First-principles data

1. low quartz (silica), ε_biax = +2% in the (0001) plane, all other strains zero: BKS (force field) (remark: without LO-TO splitting) highest zone-center phonon frequency 1227 cm-1; vs experiment: unstrained SiO2 (P3221): highest zone-centre phonon 1157 cm⁻¹ (1.5 K, infrared reflectivity fit)